monoclinic Ta9Ir (C2/m), +2% uniaxial strain along [010] / r²SCAN / density of states within about 0.2 eV of the Fermi level: 0.854 states/eV per atom / energy relative to the unstrained cell: 4.142 meV/atom / uniaxial stress, positive in tension: 3.761 GPa
TaNb2WC4 (R3m), on the lattice of ZrNb2WC4 / r²SCAN / calculated band gap: 0.00 eV
tetragonal Sc2ZrCo3 (P4/mmm) / N12 (remark: doubtful) / net magnetic moment: 0.11 μB per atom
monoclinic In5Te6 (C2/m) / WC / calculated band gap: 0.00 eV
tetragonal FePt3 (I4/mmm), +0.75% biaxial strain in the (001) plane / PBEsol / mean in-plane stress, positive in tension: 2.143 GPa
tetragonal NpSbS (P4/nmm) / r²SCAN / formation energy: -1.48 eV per atom
tetragonal Ru2NiAl2 (I4mm) / r²SCAN / lattice constant a: 2.955 Å / lattice constant c: 14.64 Å / density: 8.174 g/cm³ / mean distance to the nearest neighbour: 2.535 Å / shortest distance from Ni to its first shell of neighbours: 2.498 Å / longest distance from Ni to its first shell of neighbours: 3.020 Å
orthorhombic Pb2MgSnS4 (Pmm2) / LDA / formation energy: -0.78 eV per atom
tetragonal MnFe2Ga (P4/mmm) / PBEsol+DMFT (remark: not the ground state) / largest lasting moment of a d shell in the paramagnet: 2.442 μB / largest instantaneous moment of a d shell: 2.932 μB
rhombohedral In2Ga3As2Sb3 (R3m) / r²SCAN / formation energy: -0.26 eV per atom
trigonal Mg4Cd2STe5 (P3m1) / r²SCAN / calculated smallest direct gap: 0.702 eV
cubic KBaP (F-43m) / HSE06 (remark: doubtful: two programs disagree under PBEsol) / refractive index at 193 nm: 1.255
rhombohedral Cd2AuZn3 (R-3m), +2% biaxial strain in the (0001) plane / PBEsol (remark: doubtful) / energy relative to the unstrained cell: 4.545 meV/atom
cubic Zr3AlC (Pm-3m), +1% biaxial strain in the (001) plane / PET-OMat-S (machine-learned potential) / volume: 18.8 Å³ per atom
hexagonal WC (P-6m2), -2.4% uniaxial strain along [1-100] / PET-MAD-S 1.6 (machine-learned potential) / volume: 10.4 Å³ per atom [experiment: unstrained WC (P-6m2): volume = 10.38 Å³/atom (300 K, diffraction)]
Sr2PtAuZn12 (I4/mmm) / PBEsol / bulk modulus: 69 GPa
Co2Ni3Al4 (Pmmm) / PET-OMat-S (machine-learned potential) (remark: without LO-TO splitting) / highest zone-center phonon frequency: 397 cm⁻¹
rhombohedral Cd6HgTe7 (R3m) / Stillinger-Weber (force field) (remark: without LO-TO splitting) / highest zone-center phonon frequency: 203 cm⁻¹
ReNiSn (P-43m), at 20 GPa / r²SCAN / reflectance at 589 nm: 55.42 % / refractive index at 589 nm: 3.845 / extinction coefficient at 589 nm: 3.321 / refractive index at 193 nm: 1.696 / extinction coefficient at 193 nm: 2.291
Hg7S2Te5 (R3m), at 0.5 GPa / r²SCAN / lattice constant a: 4.511 Å / lattice constant c: 77.31 Å / density: 7.702 g/cm³ / mean distance to the nearest neighbour: 2.718 Å / shortest distance from S to its first shell of neighbours: 2.553 Å / longest distance from S to its first shell of neighbours: 2.688 Å
orthorhombic CaMg (Pnma) / HSE06 / volume: 32.2 Å³ per atom
B2 IrAl / PBEsol (remark: doubtful) / mean Fermi velocity: 4.038 10⁵ m/s
monoclinic Sn7STe6 (C2/m) / PBEsol / volume: 29.9 Å³ per atom
hcp elemental iron (P63/mmc), +2.4% shear strain between [11-20] and [1-100] / r²SCAN / density of states within about 0.2 eV of the Fermi level: 1.145 states/eV per atom / mean Fermi velocity: 3.743 10⁵ m/s / energy relative to the unstrained cell: 3.678 meV/atom / shear stress: 4.908 GPa